DFT results

According to PBEsol, NaAu (P63/mmc) has a computed bandgap of 0.00 eV.
According to r²SCAN, NaCaP (F-43m) has a computed bandgap of 2.20 eV.
According to PBE, ZrSeI2 (C2/m) has a computed bandgap of 1.55 eV.
According to HSE06, monoclinic zinc diarsenide has a computed bandgap of 0.90 eV. Experimentally, it has a band gap of 0.98 eV (300 K, exciton line in transmission plus binding energy).
At the HSE06 level, Tl2CdAs2Te5 (R3m) shows a computed bandgap of 0.53 eV.
At the r²SCAN+rVV10 level, ScCuGe (P-62m) shows a computed bandgap of 0.00 eV.
At the HSE06+D3 level, SnGeTe2 (R-3m) shows a computed bandgap of 0.23 eV.
According to r²SCAN+rVV10, Cs2MgH4 (I4/mmm) has a computed bandgap of 3.52 eV.
According to G0W0 with spin-orbit coupling, Cd3PI3 (Pm) has a computed bandgap of 2.49 eV.
At the GW (G₀W₀@r²SCAN) level, Cs2TeO4 (caesium tellurate) (P4122) (start: r²SCAN) shows a computed bandgap of 4.84 eV.
At the r²SCAN+rVV10 level, Ca3SnSe4 (P4/mmm) shows a computed bandgap of 0.49 eV.
At the r²SCAN level, BaTiO3 (barium metatitanate) (P63/mmc) shows a computed bandgap of 2.25 eV. Experiment gives BaTiO3 (P4mm) a band gap of 3.2 eV (undoped).
According to HSE06, Cs2AgBiCl6 (caesium silver bismuth chloride) (P-3m1) has a computed bandgap of 4.23 eV. When Cs2AgBiCl6 (elpasolite (double perovskite), Fm-3m) is measured, the band gap is 2.77 eV (powder, indirect).
At the HSE06 level, NaTaN2 (R-3m) shows a computed bandgap of 2.24 eV.
At the HSE06 level, Ba2LuTaO6 (Fm-3m) shows a computed bandgap of 5.07 eV.
According to HSE06, Pb2SnF6 (P2/c) has a computed bandgap of 4.28 eV.